{"compound": "3R beta-CuSCN", "space_group": "R3m", "method": "DFT (r2SCAN)", "computed E_gap [eV]": 2.4, "measured": "band gap 3.6 eV (beta, hexagonal (rhombohedral), powder, UV-visible absorption)"}
{"compound": "Sc2InTe", "space_group": "P63/mmc", "system": "(10-10) surface", "method": "r²SCAN+rVV10", "surface energy [J/m²]": 0.7}
{"compound": "tetragonal Cu1 Pd1 Zr1", "space_group": "I4mm", "method": "r²SCAN+rVV10", "magnetic moment [μB/atom]": 0.0}
{"compound": "orthorhombic Cu1 S1 Sb1", "space_group": "Pnma", "method": "the study of doping limits (r²SCAN, against HSE06's band edges)", "n-type doping limit below the conduction band minimum [eV]": -0.06, "p-type doping limit above the VBM [eV]": -0.79, "larger of the doping-limit offsets EC − E_lim(n) and E_lim(p) − EV [eV]": -0.06}
{"compound": "triclinic Ba1 Br4 (011̄)", "space_group": "P1̄", "method": "r²SCAN+rVV10", "surface energy [J/m²]": 0.2}
{"compound": "tetragonal Ge1 Hg2 Te4", "space_group": "I4̄", "method": "r²SCAN+rVV10", "density [g cm⁻³]": 7.17, "formation energy with respect to competing phases [meV per atom]": -17, "cohesive energy Ec [eV atom⁻¹]": 2.35}
{"compound": "monoclinic Bi1 Ga7 Nb8 O32 (101)", "space_group": "Cm", "method": "DFT (r2SCAN)", "surface energy [J/m²]": 0.8}
{"compound": "cubic Cr1 In3 O6", "space_group": "Ia3̄", "method": "r²SCAN+U+rVV10", "average volume per atom [Å^3/atom]": 12}
{"compound": "monoclinic F1 O10 Si3 Y3", "space_group": "P2₁/c", "method": "hybrid DFT (HSE06)", "computed E_gap [eV]": 7.0}
{"compound": "hexagonal B1 Pr1 Pt4 (101̄0)", "space_group": "P6/mmm", "method": "DFT (r2SCAN)", "surface energy [J/m²]": 1.6}
{"compound": "monoclinic Ba12 O19 V4", "space_group": "C2/m", "method": "hybrid DFT (HSE06)", "computed E_gap [eV]": 0.0}
{"compound": "orthorhombic neodymium metaphosphate", "space_group": "C222₁", "method": "hybrid DFT (HSE06)", "remark": "4f moments left out", "magnetic moment [μB/atom]": 0.0}
{"compound": "LiHC2O2", "space_group": "P-1", "system": "B on C's site", "method": "the study of a defect (r²SCAN+rVV10, against HSE06's band edges)", "defect formation energy at mid-gap under the most favorable growth conditions [eV]": 2.51}
{"compound": "triclinic Fe1 Li1 O8 Si3 (011̄)", "space_group": "P1̄", "method": "r²SCAN+U", "ionisation energy [eV]": 6.4}
{"compound": "triclinic Mo15 O48 Te1 Y16", "space_group": "P1̄", "method": "r²SCAN+U", "compression modulus [GPa]": 175}
{"compound": "tetragonal Be1 Mg1 S2", "space_group": "I4̄2d", "method": "hybrid DFT (HSE06)", "heat of formation [eV atom⁻¹]": -1.3}
{"compound": "trigonal C3 Hf2 Nb1", "space_group": "P3̄m1", "method": "r²SCAN+rVV10", "G [GPa]": 211, "elastic modulus [GPa]": 504}
{"compound": "orthorhombic Co1 Pt5", "space_group": "Cmmm", "method": "DFT (r2SCAN)", "largest atom-resolved magnetic moment [μ_B]": 2.32, "magnetisation μ0M [T]": 0.47, "spin polarization ratio at the Fermi energy (absolute value) [%]": 4, "energy of the lowest non-ferromagnetic order relative to the ferromagnetic state [meV per magnetic atom]": 14}
{"compound": "rhombohedral O12 Se1 Y6", "space_group": "R3̄", "method": "DFT (r2SCAN)", "heat of formation [eV atom⁻¹]": -3.2}
{"compound": "TBCCO-2234 (Tl-2234)", "method": "r²SCAN+rVV10", "magnetic moment [μB/atom]": 0.0}
{"compound": "monoclinic Ge1 Te3 Y1", "space_group": "C2/m", "method": "r²SCAN+rVV10", "heat of formation [eV atom⁻¹]": -0.8}
{"compound": "chalcopyrite copper aluminum sulfide (110)", "space_group": "I4̄2d", "method": "DFT (r2SCAN)", "remark": "on (110), next to Al and S", "kinetic barrier to dissociation of surface-bound H₂ with the r2SCAN meta-GGA [eV]": 0.89, "energy barrier for dissociating gaseous H₂ on the surface (r²SCAN) [eV]": 0.816, "r2SCAN energy of H₂ fragments coadsorbed on neighboring sites [eV]": -0.14, "r²SCAN transition state energy for dissociative chemisorption of H₂ [eV]": 0.82}
{"compound": "rhombohedral Co3 Mn4 (404̄1)", "space_group": "R3̄", "method": "DFT (r2SCAN)", "surface energy [J/m²]": 2.4}
{"compound": "pseudobrookite-type aluminium titanate", "method": "HSE06 with spin-orbit coupling where it matters, at 300 K", "electron density-of-states effective mass (HSE06) [m_0]": 2.75}